DFT results

## InGa5N6 (Cm)
r²SCAN results
electron band mass: 0.15 m0

## PtNi3Sn4 (R3m)
PET-OMat-S (machine-learned potential) results
atomic volume: 17.9 A^3/atom

## ZrTi3O8 (C222), +1.2% isotropic strain within the (100) plane
PBEsol results
remark: doubtful
hole eff. mass (directional harmonic avg.): 2.696 m0

## MgInAlO4 (R3m)
PBE+D4 results
atomic volume: 11.3 A^3/atom

## LiOH (R3m)
HSE03 results
theoretical Eg^dir: 6.446 eV

## β′-CuZn
PBEsol results
atomic volume: 12.4 A^3/atom
experimental value: volume = 12.77 Å³/atom (diffraction)

## NaSnP (P6_3mc), (10-10) plane strained biaxially by +3%, remaining dimensions unchanged
PET-OMAD-S (machine-learned potential) results
total energy per atom referenced to zero strain: 9.519 meV/atom
mean in-plane stress σ∥ (positive = tensile): 1.893 GPa

## B2 nickel monoaluminide (Pm-3m), uniaxial [111] strain of -1%
PBE results
electronic density of states near the Fermi level (within about 0.2 eV): 0.421 states/eV per atom
⟨vF⟩: 7.291 10⁵ m/s
total energy per atom referenced to zero strain: 1.145 meV/atom
uniaxial stress (tension positive): -2.976 GPa

## CdZnTe2 (P3m1), uniaxial [11-20] strain of -1%
MACE-MPA-0 (machine-learned potential) results
lowest zone-center optical phonon frequency (negative if imaginary): 34.17 cm^-1

## Ta4WN4Cl4 (P3m1)
rev-vdW-DF2 results
calculated density: 8.165 g cm⁻³
mean nearest-neighbour distance: 2.215 Å
lattice parameter a: 3.119 Å
unit cell dimension c: 26.69 Å
average distance from the W site to its 3 nearest neighbors: 2.429 Å

## CoNiGe2 (Pmn2_1)
PBEsol results
atomic volume: 12.9 A^3/atom

## tetragonal potassium hexabromostannate, -1.2% isotropic strain within the (001) plane
PBE results
total energy per atom referenced to zero strain: 0.452 meV/atom
mean in-plane stress σ∥ (positive = tensile): -0.148 GPa

## CsKSnCl6 (F-43m), uniaxial [001] strain of -1.6%
rev-vdW-DF2 results
theoretical E_gap: 1.99 eV

## LiSrAlF6 (LiSAF) (P312), lattice parameters set to LiCaAlF6 values
PBEsol results
remark: without LO-TO splitting
highest-frequency Γ mode without LO–TO splitting: 623 cm^-1

## Pb2O3 (lead sesquioxide) (Cmcm), uniaxial [100] strain of -2%
PET-MAD-S 1.6 (machine-learned potential) results
atomic volume: 15.2 A^3/atom
experimental value: unstrained Pb2O3 (P21/c): volume = 15.28 Å³/atom (diffraction)

## In3Al2As2Sb3 (Imm2), -1.5% isotropic strain within the (001) plane
PBE results
atomic volume: 30.5 A^3/atom

## MgTiO3 (magnesium titanate) (I4/mcm), at 2 GPa
PBE results
atomic volume: 10.5 A^3/atom
experimental value: MgTiO3 (R-3) at ambient pressure: volume = 10.25 Å³/atom (diffraction)

## CdZnSe2 (R3m), +1.5% isotropic strain within the (0001) plane
Stillinger-Weber (force field) results
atomic volume: 25.6 A^3/atom

## CaMg4Sc (P-6m2)
MACE-MPA-0 (machine-learned potential) results
atomic volume: 25.9 A^3/atom

## SnSi7C5Ge3 (Pm)
LAK results
electronic density of states near the Fermi level (within about 0.4 eV): 0.173 states/eV per atom

## KMo2AgC2 (P-6m2), uniaxial [0001] strain of -1.5%
SevenNet-l3i5 (machine-learned potential) results
atomic volume: 16.1 A^3/atom

## SrSnO3 (strontium stannate) (P6_3mc)
PBEsol+D3(BJ) results
remark: doubtful: it includes the strain energy of another functional's geometry
formation energy: -2.15 eV per atom

## Cu2InAlO4 (C2/m)
PBE results
formation energy: -1.50 eV per atom

## YTlO3 (R32)
MACE-MPA-0 (machine-learned potential) results
remark: without LO-TO splitting
highest-frequency Γ mode without LO–TO splitting: 525 cm^-1

## Pd3Ni3GeSi2 (P-6)
RPBE results
remark: doubtful: it includes the strain energy of another functional's geometry
formation energy: -0.50 eV per atom

## GeSi7C8 (P3m1)
LDA results
hole eff. mass (directional harmonic avg.): 0.640 m0

## niccolite (nickel arsenide), at 10 GPa
PBEsol results
volumetric strain: -5.481 %

## In3GaO6 (R3), +2% isotropic strain within the (0001) plane
PBEsol results
lattice parameter a: 5.500 Å
unit cell dimension c: 13.96 Å
calculated density: 6.950 g cm⁻³
mean nearest-neighbour distance: 2.069 Å
min. O–1NN distance: 1.993 Å
maximum distance from O to its first-shell neighbors: 2.295 Å

## CoPd3Ge2 (Amm2)
WC results
theoretical E_gap: 0.00 eV

## AlPO4 (aluminum phosphate) (I-4), -2.25% isotropic strain within the (001) plane
GLLB-SC results
remark: doubtful
hole eff. mass (directional harmonic avg.): 5.072 m0

## HfSi7C8 (P3m1)
PBE results
formation energy: -0.19 eV per atom

## Mg3S2Se (Cm)
SCAN results
theoretical E_gap: 3.66 eV